First-principles data

With revTPSS, we obtain for Hf2ScKO6 (space group Imm2) (remark: doubtful: it includes the strain energy of another functional's geometry) a ΔHf of -3.19 eV/atom. With optB86b-vdW, we obtain for AuAg2Na3C6 (space group C2/m) a ΔHf of 0.35 eV/atom. With PBEsol, we obtain for RbCsTe (space group F-43m) a ΔHf of -1.00 eV/atom. Calculations on Mo5ZrGe2 (space group P-4m2) with MS-B86bl yield a ΔHf of -0.23 eV/atom. Calculations on V6C3N (space group R3) with OFR2 (remark: doubtful: it includes the strain energy of another functional's geometry) yield a ΔHf of -0.76 eV/atom. With SevenNet-0 (machine-learned potential), we obtain for Al3CuIrRu (space group P2/m) a ΔHf of -0.49 eV/atom. With TPSS, we obtain for Nb2Pt (space group P4/nmm) a ΔHf of -0.37 eV/atom. With WC, we obtain for Sc7ZrSb4 (space group I-42m) (remark: doubtful: it includes the strain energy of another functional's geometry) a ΔHf of -0.83 eV/atom. With PBEsol, we obtain for AgAu5 (space group P4/mmm) a ΔHf of -0.02 eV/atom. Calculations on PbSnGe2Si8 (space group P1) with LDA (remark: doubtful: it includes the strain energy of another functional's geometry) yield a ΔHf of 0.11 eV/atom. With PET-MAD-S 1.6 (machine-learned potential), we obtain for AuSn (space group I4/mmm) a ΔHf of -0.04 eV/atom. Experiment gives AuSn (P63/mmc) a formation enthalpy of -30.5 kJ/mol (at 273 K, by metal solution calorimetry). With r2SCAN+D3(BJ)-ATM, we obtain for InTl2Cs3O6 (space group C2/m) a ΔHf of -1.29 eV/atom. Calculations on Au3La3SbAs2H3 (space group R3) with PBEsol+D3(BJ) (remark: doubtful: it includes the strain energy of another functional's geometry) yield a ΔHf of -0.82 eV/atom. Calculations on VHf2S2Se3Te (space group Cm) with r2SCAN (remark: doubtful: it includes the strain energy of another functional's geometry) yield a ΔHf of -1.13 eV/atom. Calculations on chalcopyrite InAgTe2 with revTPSS (remark: doubtful: it includes the strain energy of another functional's geometry) yield a ΔHf of -0.18 eV/atom. Measurements on it find a formation enthalpy of -123 kJ/mol. With PBEsol, we obtain for Ga2CuAu4Y (space group P4/mmm) a ΔHf of -0.36 eV/atom. With LDA, we obtain for SnZrSe2Te2 (space group P3m1) a ΔHf of -0.65 eV/atom. Calculations on AlPd2Hf (space group P6_3/mmc) with PET-OMAD-S (machine-learned potential) yield a ΔHf of -0.85 eV/atom. Calculations on TiZr3O (space group Pm-3m) with PBEsol yield a ΔHf of -1.15 eV/atom. With MACE-MPA-0 (machine-learned potential), we obtain for Ga4C3 (space group R-3m) a ΔHf of 0.53 eV/atom. With LAK, we obtain for GaSc3O (space group Pm-3m) a ΔHf of -1.59 eV/atom. Calculations on Al7P4Sb3 (space group R3m) with SevenNet-0 (machine-learned potential) yield a ΔHf of -0.38 eV/atom. With HSE06, we obtain for SrZn2GaSi (space group I4mm) (remark: doubtful: it includes the strain energy of another functional's geometry) a ΔHf of -0.36 eV/atom. Calculations on KSi (space group P3m1) with LDA yield a ΔHf of 0.01 eV/atom.